Calculated properties

YSc₄AlN₆ in #12 was studied in HISS (remark: doubtful: the cell's symmetry or starting geometry may have kept it from a lower structure), where its calculated smallest direct gap equals 1.863 eV.
Hafnium replacing scandium in ScFe₄Ga in #216 (substitution level 1/4) was studied in DFT (r2SCAN), where its lattice constant a equals 6.900 angstrom, its average distance from the impurity site to the 16 nearest atoms equals 2.889 angstrom and its relative variation of the volume per atom equals -0.922 %.
Indium replacing scandium in ScAgSe₂ in #164 (substitution level 1/9) was studied in DFT (r2SCAN), where its lattice constant a equals 3.909 angstrom, its c lattice constant equals 6.642 angstrom, its average distance from the impurity site to the 6 nearest atoms equals 2.771 angstrom and its relative variation of the volume per atom equals 0.756 %.
Within hybrid DFT (HSE06), barium replacing calcium (4-fold site) in Ca₄PdN₂ in #63 (substitution level 1/16) is found to have a substitutional energy of 0.62 eV.
Within BLYP, CoPdPt₂Cu₁₀ in #6 is found to have a DOS within ~0.4 eV of EF of 0.484 states/eV per atom, a spin polarisation in the vicinity of the Fermi level of -30.29 % and a maximum local spin moment of 1.507 μB.
Mg substituting for Al in Pt3Al in P4/mbm (1 in 8) was studied in HSE03, where its DOS within ~0.4 eV of EF equals 0.457 states/eV per atom.
Ti₂Sn₃SSe₉ in #8 was studied in SG4, where its DOS within ~0.4 eV of EF equals 0.393 states/eV per atom.
Within BLYP, antimony replacing silicon (next to 6 Si) in GeSi₇ in #166 (substitution level 1/28) is found to have a DOS within ~0.4 eV of EF of 0.460 states/eV per atom.
Within HSE12s, a (112̄0)-oriented surface of KBiSSe in #160 (thickness t = 4.2 Å) is found to have an IP of 4.98 eV.
Within DFT (LDA), HfTi₄S₄Se₆ in #156 is found to have a DOS within ~0.4 eV of EF of 0.367 states/eV per atom.
Ti₂Pt₂Se₃STe₄ in #1 was studied in MACE-MPA-0 (machine-learned potential) (remark: doubtful: it includes the strain energy of another functional's geometry), where its formation energy equals -0.66 eV atom⁻¹.
Mo substituting for Zn in zinc-blende ZnS in F-43m (1 in 16) was studied in DFT (r2SCAN), where its calculated largest energy gap near the Fermi level equals 2.037 eV and its calculated occupied-unoccupied gap equals 0.800 eV. In the lab, undoped ZnS (cubic, F-43m) shows a band gap of 3.8 eV (single crystal).
Within DFT (r2SCAN), Ir substituting for Si in beta-Si3N4 in P63/m (1 in 18) is found to have a net spin magnetization integrated over the cell of 1 μB and a maximum local spin moment of 0.386 μB.
Within AM05, a neutral Sc vacancy in Ba3Sc2NbO9 in P-3m1 (30-atom cell, from the pure elements) (remark: doubtful: it includes the strain energy of another functional's geometry) is found to have a formation energy E_f of 14.15 eV.
Within HISS, a (112̄0)-oriented surface of Sr₂AuN in #166 (thickness t = 3.8 Å) is found to have a calculated bandgap energy of 1.70 eV.
Within hybrid DFT (HSE06), Sb substituting for Hg in MgCd2HgSe4 in I-42m (1 in 5) is found to have a calculated largest energy gap near the Fermi level of 1.518 eV and a calculated occupied-unoccupied gap of 0.000 eV.
Within hybrid DFT (HSE06), Co substituting for Mg (site 2 of 2) in Mg2SiO4 in P-3m1 (1 in 12) is found to have a calculated largest energy gap near the Fermi level of 4.943 eV, a calculated occupied-unoccupied gap of 4.943 eV, a net spin magnetization integrated over the cell of 3 μB and a maximum local spin moment of 2.678 μB. As measured, undoped Mg2SiO4 (forsterite, Pnma) has a band gap of 7.8 eV.
Ag₃NbS₂Se₂ in #35 was studied in r²SCAN+rVV10, where its calculated largest energy gap near the Fermi level equals 1.650 eV and its calculated occupied-unoccupied gap equals 1.650 eV.
Within SevenNet-0 (machine-learned potential), Ru₄IrNiAl₄ in #99 is found to have a bulk modulus B of 205 GPa.
Phosphorus replacing silicon (site 2 of 2) in AuSiAs in #1 (substitution level 1/12) was studied in PET-MAD-S 1.6 (machine-learned potential), where its substitutional energy equals -0.29 eV.
A neutral aluminum-site vacancy (13-fold site) in LaIr₂CoAl₄ in #166 (32-atom supercell) was studied in hybrid DFT (HSE06), where its DOS within ~0.4 eV of EF equals 0.372 states/eV per atom.
Within TASK, cadmium replacing calcium (11-fold site) in Ca₃SiO in #74 (4.17% Cd substitution) is found to have a calculated largest energy gap near the Fermi level of 0.431 eV and a calculated occupied-unoccupied gap of 0.431 eV. In the lab, undoped Ca3SiO (Imma) shows a band gap of 0.87 eV (powder, diffuse reflectance).
Within DFT (LDA), Si₂CGe in #12 (remark: doubtful: it includes the strain energy of another functional's geometry) is found to have a formation energy of 0.40 eV atom⁻¹.
Within HSEsol, a (100)-oriented surface of Na₂CdSiSe₄ in #82 (thickness t = 6.7 Å) is found to have a calculated bandgap energy of 2.87 eV.